Calculated properties

PET-OMAD-S (machine-learned potential) gives WS2O (P4/mmm) a V/N of 20.6 A^3/atom.

PET-OMat-S (machine-learned potential) gives CaSnSr (Pnma) a V/N of 35.3 A^3/atom. As measured, CaSnSr (Pnma) has a volume of 35.12 Å³/atom (diffraction).

revPBE gives ordered Al₀.₅In₀.₅N (P4̄m2) a V/N of 13.4 A^3/atom.

DFT (PBE) predicts that ordered Hf₀.₇₅Zr₀.₂₅N (Pm3̄m) has a V/N of 11.8 A^3/atom.

revPBE predicts that B6N3AsP2 (P31m) has a V/N of 9.3 A^3/atom.

PET-OMat-S (machine-learned potential) gives Ag3Pt (Pm-3m) a V/N of 17.0 A^3/atom.

EAM (force field) predicts that Au₃Ni (C2/m) has a V/N of 15.7 A^3/atom.

PET-MAD-S 1.6 (machine-learned potential) predicts that Al₂BiLaO₆ (I4̄2m) has a V/N of 10.7 A^3/atom.

DFT (PBEsol) predicts that ordered Al₀.₂In₀.₆Ga₀.₂P₀.₆As₀.₄ (Pm) has a V/N of 24.3 A^3/atom.

DFT (PBEsol) gives ordered Ga₀.₈Al₀.₂As (I4̄) a V/N of 23.0 A^3/atom.

r2SCAN meta-GGA gives O₈Sc₂TaV (I4̄) a V/N of 10.7 A^3/atom.

DFT-LDA gives HfN₄Si₂ (R3m) a V/N of 9.9 A^3/atom.

DFT (PBEsol) predicts that ordered Al₀.₂₅Ga₀.₇₅As₀.₅P₀.₅ (Cmm2) has a V/N of 21.4 A^3/atom.

DFT (PBE) gives Pd2Pt2Cd8Mg3Zn (Fmm2) a V/N of 18.6 A^3/atom.

PBE+D3(BJ) predicts that TaW3S8 (Cm) has a V/N of 17.5 A^3/atom.

DFT (PBE) gives titanium dioxide (anatase) a V/N of 11.7 A^3/atom. Experimentally, it has a volume of 11.36 Å³/atom (diffraction).

DFT (PBEsol) predicts that Y3SbP2 (Immm) has a V/N of 24.1 A^3/atom.

DFT (PBEsol) predicts that H₃Li₂Na (P3̄m1) has a V/N of 9.8 A^3/atom.

rev-vdW-DF2 predicts that ordered GeS₀.₅Te₀.₂₅Se₀.₂₅ (Cm) has a V/N of 23.5 A^3/atom.

PBE+D3(BJ) gives GaAlAsSb (P3m1) a V/N of 25.7 A^3/atom.

PET-OMat-S (machine-learned potential) predicts that theta-alumina has a V/N of 9.6 A^3/atom. In experiments on Al2O3 (C2/m), the volume is 9.37 Å³/atom (diffraction).

SevenNet-l3i5 (machine-learned potential) gives AlB2-type niobium diboride (P6/mmm) a V/N of 9.4 A^3/atom.

DFT-LDA predicts that zinc tin arsenide (ZnSnAs₂) (P3m1) has a V/N of 24.3 A^3/atom. As measured, ZnSnAs2 (I-42d) has a volume of 25.04 Å³/atom (diffraction).

PET-MAD-S 1.6 (machine-learned potential) gives c-silicon a V/N of 20.2 A^3/atom. Experimentally, it has a volume of 20.02 Å³/atom (300 K, diffraction).